formula, symmetry, system, lab value, method, remark, result
SnGeTi2O8, P3, at 6 GPa, -, rigid-ion Morse (force field), -, volume 19.4 Å³/atom
defect chalcopyrite Ga2HgS4, I-4, -, -, GGA-PBEsol, without LO-TO splitting, highest zone-center phonon frequency 359 cm-1
orthorhombic perovskite TiBaO3, -, +0.75% axial strain in the [001] direction, "unstrained TiBaO3 (tetragonal, P4mm): band gap 3.2 eV (approximate)", HSE06 hybrid DFT, -, calculated band gap 3.56 eV
In3P2As, I-4m2, -, -, GFN1-xTB (tight binding), -, bulk modulus 62 GPa
ordered Hf0.25Zr0.75S2, P-42m, -, -, optB88-vdW, -, calculated band gap 0.96 eV
rutile-type SiO2, -, -, "volume 7.77 Å³/atom (300 K, diffraction)", r2SCAN meta-GGA, -, volume 7.8 Å³/atom
W3Ru8Al, R3m, on the lattice of Nb3Ru8Al, -, r2SCAN meta-GGA, -, density of states within about 0.4 eV of the Fermi level 1.159 states/eV per atom
Pd2Ni2GeSi3, Pm, -, -, WC, -, calculated band gap 0.00 eV
Nb4ZrC2N3, R-3m, -, -, PET-MAD-S 1.6 (machine-learned potential), -, shear modulus (Hill average) 122.8 GPa; Young's modulus (Hill average) 317.0 GPa; elastic constant C11 408.9 GPa; elastic constant C12 156.9 GPa; elastic constant C13 187.9 GPa; elastic constant C33 386.3 GPa
NiAs-type FeTe, -, Pnma symmetry before optimization, -, DFT-LDA, doubtful: it includes the strain energy of another functional's geometry, formation energy -0.05 eV/atom
Co3RuSi8, R-3m, -, -, r2SCAN meta-GGA, -, density of states within about 0.4 eV of the Fermi level 0.336 states/eV per atom
Ti3W3Ru7, R3m, -, -, PET-OMat-S (machine-learned potential), -, formation energy 0.01 eV/atom
GaAl2PAs2, P3m1, "-3.6% biaxial strain in the (0001) plane, other dimensions held", -, GGA-PBEsol, -, calculated smallest direct gap 1.716 eV
WO3, P-421m, -, "WO3 (P21/c): electron mass 0.9 m_e (298 K, approximate value)", GGA-PBE, doubtful, mean electron effective mass 0.36 m_e
ordered GaSe0.5S0.5, P-6m2, -, -, HSE06@PBE, -, calculated smallest direct gap 1.766 eV
beta-InSe, -, (0001) plane strained biaxially by +0.8%, "unstrained InSe (P63/mmc): band gap 1.27 eV (300 K, optical absorption)", HSE06@PBE, -, calculated smallest direct gap 0.825 eV
Ni7Si4, P-6m2, -, -, GGA-PBE, -, density of states within about 0.4 eV of the Fermi level 0.502 states/eV per atom
Al2GaSb3, Imm2, -, -, r2SCAN+rVV10, -, mean electron effective mass 0.17 m_e
ordered GaP0.25As0.75, Pc, (010) plane strained biaxially by +2%, -, PW91, -, "energy relative to the unstrained cell 8.078 meV/atom; mean in-plane stress, positive in tension 2.732 GPa"
Ga5P2As2Sb, I-4m2, +3.6% biaxial strain in the (001) plane, -, PBE0, -, calculated smallest direct gap 1.520 eV
tausonite (TiSrO3), -, at a pressure of 3 GPa, "TiSrO3 (cubic perovskite, Pm-3m) at ambient pressure: a = 3.91 Å; TiSrO3 (cubic, Pm-3m) at ambient pressure: density 5.116 g/cm³ (single crystal, 293 K)", GGA-PBEsol, -, lattice constant a 3.876 Å; density 5.234 g/cm³; mean distance to the nearest neighbour 2.098 Å; shortest distance from Ti to its first shell of neighbours 1.938 Å; longest distance from Ti to its first shell of neighbours 1.938 Å; change in volume -1.550 %
MgCdZn2O4, Amm2, -1% uniaxial strain along [100], -, r2SCAN+D3(BJ), -, calculated band gap 1.09 eV
ordered In0.25Ga0.75N, Pm, -, -, PET-OMat-S (machine-learned potential), -, volume 12.8 Å³/atom
Nb6ZrN7, R-3m, -, -, PET-OMat-S (machine-learned potential), -, volume 11.2 Å³/atom
In2Sb2S3Se3, R3m, at a pressure of 1 GPa, -, PBE+D3(BJ), doubtful, mean electron effective mass 0.26 m_e
NbNi4Ge3, Pm, -, -, DFT-LDA, -, density of states within about 0.2 eV of the Fermi level 0.600 states/eV per atom
In3GaO6, R3, +2.4% shear strain between [0001] and [11-20], -, GGA-PBE, -, mean distance to the nearest neighbour 2.072 Å; shortest distance from In to its first shell of neighbours 2.124 Å; longest distance from In to its first shell of neighbours 2.330 Å
CaCu5-type Co5La, -, (0001) plane strained biaxially by +2%, unstrained Co5La (P6/mmm): saturation moment per atom 1.22 μB, vdW-DF2, -, net magnetic moment 1.15 μB/atom
Mg3CdS2Se2, P3m1, at a pressure of 8 GPa, -, GGA-PBE, -, elastic constant C33 101.0 GPa; elastic constant C44 8.59 GPa
Al2CuIr, P4/mmm, -, -, SevenNet-0 (machine-learned potential), -, lowest optical phonon at the zone centre (negative if imaginary) 17.82 cm⁻¹
PtRu11, Pmm2, -0.75% axial strain in the [100] direction, -, PET-OMat-S (machine-learned potential), -, "energy relative to the unstrained cell 1.105 meV/atom; uniaxial stress, positive in tension -3.428 GPa"
ordered InP0.5As0.5, P-4m2, -, -, GGA-PBE, doubtful: it includes the strain energy of another functional's geometry, energy relative to the P3m1 structure -7.84 meV/atom